crystal & symmetry & case & experiment & method & volume per atom [A^3/atom] \\
\hline
cubic CdTe & - & at 1.5 GPa & CdTe (F-43m) at ambient pressure: volume 34.01 Å³/atom (diffraction) & Stillinger-Weber (force field) & 33 \\
rock-salt ScSe & Fm-3m & +0.75% uniaxial strain along [110] & unstrained ScSe (Fm-3m): volume 20.09 Å³/atom (diffraction) & SevenNet-l3i5 (machine-learned potential) & 21 \\
body-centered cubic Nb & - & +0.75% biaxial strain parallel to (001) & unstrained Nb (Im-3m): volume 18.07 Å³/atom (diffraction) & MACE-MPA-0 (machine-learned potential) & 18 \\
Cd3HgS4 & P-43m, cubic & - & - & DFT-PBE & 27 \\
PbFCl-type CaFCl & - & +3% biaxial strain parallel to (001) & unstrained CaFCl (P4/nmm): volume 17.23 Å³/atom (diffraction) & DFT-PBEsol & 17 \\
rock-salt SnTe & - & - & volume 31.11 Å³/atom (diffraction) & DFT-PBEsol & 31 \\
MoAg & Pmma & - & - & DFT-PBEsol & 16 \\
rock-salt BaSe & Fm-3m & -1.5% uniaxial strain along [110] & unstrained BaSe (Fm-3m): volume 35.94 Å³/atom (diffraction) & PET-MAD-S 1.6 (machine-learned potential) & 36 \\
LaRu2Ge2 & I4/mmm, tetragonal & - & - & PET-MAD-S 1.6 (machine-learned potential) & 19 \\
MgAgAs-type ScAuSn & - & at 1 GPa & ScAuSn (F-43m) at ambient pressure: volume 22.04 Å³/atom (diffraction) & PET-OMat-S (machine-learned potential) & 23 \\
MgZn2O3 & I-4m2, tetragonal & - & - & rigid-ion Morse (force field) & 12 \\
Na & Im-3m & at 4 GPa & Na (Im-3m) at ambient pressure: volume 37.71 Å³/atom (5 K, diffraction) & DFT (r2SCAN) & 28 \\
CuLaO2 & C2/m & - & CuLaO2 (R-3m): volume 18.10 Å³/atom (diffraction) & SevenNet-l3i5 (machine-learned potential) & 18 \\
cubic perovskite KZnF3 & - & - & volume 13.29 Å³/atom (diffraction) & DFT-PBEsol & 13 \\
SiC & P3m1, trigonal & uniaxial strain ∥ [1-100]: -1% & unstrained SiC (R3m): volume 10.35 Å³/atom (diffraction) & Tersoff (force field) & 10 \\
hcp Zr & - & - & volume 23.28 Å³/atom (diffraction) & DFT-PBE & 23 \\
TaNbC2 & P-6m2, hexagonal & - & - & DFT (r2SCAN) & 12 \\
iron pyrite (FeS2) & - & - & volume 13.24 Å³/atom (diffraction) & DFT-PBE & 13 \\
W2N & I4_1/amd, tetragonal & - & - & DFT-PBEsol & 12 \\
LuNiBC & P4/nmm, tetragonal & - & - & DFT-PBE & 12 \\
Pb2SnS3 & P-3m1, trigonal & - & - & PET-OMAD-S (machine-learned potential) & 25 \\
ZnHg3S4 & P-43m, cubic & - & - & Stillinger-Weber (force field) & 24 \\
w-AlN & - & -2.25% biaxial strain parallel to (0001) & unstrained AlN (P63mc): volume 10.43 Å³/atom (diffraction) & MEAM (force field) & 10 \\
ScGaN2 & P3m1, trigonal & +2% biaxial strain parallel to (0001) & - & MACE-MPA-0 (machine-learned potential) & 13 \\